Relaxed structures from a DFT study of interstitial C in InN (P63mc)

They can include metastable forms and reference structures, such as a clean host or a free molecule. Learned potentials proposed many of the starting structures, and made any amorphous part.

A periodic cell (CIn36N36, charge +4), relaxed in r2SCAN with forces of up to 0.19 eV/Å left:
73
Lattice="10.6423 0 0 5.3212 9.2165 0 0 0 11.4437" pbc="T T T"
N 1.514 0.881 0.044
In 3.517 2.032 0.094
C 1.057 0.619 1.324
N 10.911 1.573 1.965
N 6.805 8.677 1.963
N 7.203 2.069 2.131
N 8.888 5.119 2.125
N 12.457 5.104 2.131
N 5.401 5.199 2.132
N 10.655 8.226 2.132
N 14.141 8.161 2.127
N 3.664 2.112 2.242
In 8.892 0.948 2.839
In 10.699 4.186 2.829
In 9.001 7.145 2.838
In 5.27 7.223 2.839
In 5.446 1.044 2.86
In 7.11 4.101 2.855
In 3.633 4.189 2.861
In 12.403 7.153 2.853
In 2.137 1.223 3.357
N 5.341 1.024 5.01
N 8.885 1.02 4.985
N 3.561 4.114 5.012
N 7.09 4.091 5.003
N 10.653 4.067 4.957
N 5.328 7.182 4.984
N 8.852 7.188 4.96
N 12.397 7.156 5.001
N 1.815 1.046 5.39
In 8.86 5.111 5.646
In 7.113 2.05 5.7
In 5.335 5.134 5.701
In 12.433 5.12 5.698
In 10.652 8.207 5.7
In 14.172 8.181 5.676
In 3.715 2.145 5.827
In 10.56 2.082 5.762
In 7.085 8.1 5.762
N 8.85 5.106 7.805
N 14.172 8.178 7.828
N 7.057 2.037 7.861
N 5.297 5.089 7.862
N 12.419 5.108 7.855
N 10.634 8.196 7.857
N 3.563 2.056 7.972
N 10.586 2.06 7.965
N 7.08 8.132 7.963
In 1.762 1.013 8.141
In 8.788 0.978 8.532
In 7.081 4.085 8.528
In 10.631 4.156 8.518
In 5.245 7.119 8.535
In 8.916 7.124 8.521
In 12.405 7.159 8.527
In 5.324 1 8.608
In 3.531 4.109 8.608
N 8.775 0.996 10.701
N 7.08 4.085 10.703
N 10.641 4.185 10.697
N 5.256 7.103 10.705
N 8.941 7.122 10.7
N 12.42 7.169 10.698
N 5.238 1.015 10.775
N 3.504 4.028 10.775
In 10.434 2.181 11.147
In 7.107 7.952 11.157
In 7.032 2.051 11.412
In 5.296 5.064 11.413
In 8.833 5.098 11.399
In 12.429 5.15 11.412
In 10.675 8.186 11.412
In 14.17 8.18 11.411
